Computed values

Calculations on BaCa3S4 in P4/mmm with GGA-PBEsol yield a shear modulus (Hill average) of 34.24 GPa, a Young's modulus (Hill average) of 85.13 GPa, an elastic constant C11 of 97.13 GPa, an elastic constant C12 of 46.87 GPa and an elastic constant C13 of 20.95 GPa.
With HSE06+D3(BJ), we obtain for Mo2O2BrCl7 in P1 a volume of 23.5 Å³/atom.
Calculations on fluorite-type CoSi2 with GGA-PBEsol yield a bulk modulus of 196 GPa. In the lab, CoSi2 (Fm-3m) shows a bulk modulus of 158 GPa (298 K, 660 A film on Si(100), from fitted C11 and C12, Brillouin scattering).
Calculations on B5N4P in I-4 with TASK (remark: doubtful) yield a mean electron mass of 0.35 m_e.
With r²SCAN, we obtain for GaLiS2 in P-4m2 a mean lattice thermal conductivity at 300 K of 28.50 W/(m K), a lattice thermal conductivity across the c axis at 300 K of 36.43 W/(m K), a lattice thermal conductivity along the c axis at 300 K of 12.63 W/(m K) and a mean lattice thermal conductivity at 300 K with a single isotope of each element of 29.78 W/(m K). Measurements on GaLiS2 (Pna21) find a thermal conductivity of 8.44 W/(m K) (along a, 296.5 K, laser flash), a thermal conductivity of 9.108 W/(m K) (along b, 296.7 K, laser flash) and a thermal conductivity of 10.06 W/(m K) (along c, 296.6 K, laser flash).
Calculations on AlGaO3 in R3m (at 2 GPa) with rev-vdW-DF2 yield a change in volume of -4.572 %.
Calculations on SnLi2I4 in C2/m with GGA-PBEsol yield a mean electron mass of 0.33 m_e.
With MS2, we obtain for trigonal Ti2C in R-3m (remark: doubtful: it includes the strain energy of another functional's geometry) an energy of formation of -0.68 eV/atom.
Calculations on InHgKBr6 in P312 with r²SCAN yield a calculated band gap of 2.61 eV.
Calculations on BiMn2 in P4/nmm with HSE (remark: not the ground state) yield a density of states within about 0.2 eV of the Fermi level of 0.247 states/eV per atom, a spin polarisation near the Fermi level of -2.64 %, a shear modulus (Hill average) of 22.48 GPa, a Young's modulus (Hill average) of 59.05 GPa, an elastic constant C11 of 84.20 GPa and an elastic constant C12 of 34.57 GPa.
With r²SCAN, we obtain for Ti2LaCsO6 in C2/m (remark: doubtful) a hole mass (harmonic mean over directions) of 1.252 m_e.
With r²SCAN, we obtain for Pb3Be2S3Se2 in R-3m a lowest optical phonon at the zone centre (negative if imaginary) of -219.0 cm⁻¹.